DFT results

crystal  system  measured  functional  result
MoSnS₄  2D slab  -  rVV10  density of states within about 0.2 eV of the Fermi level 0.387 states/eV per atom
w-BAs  (0001)-plane biaxial strain: -1.2%  unstrained BAs (cubic (zinc blende), F-43m): band gap 1.82 eV (single crystal, 300 K, UV-visible absorption)  DFT-PBE  calculated band gap 1.18 eV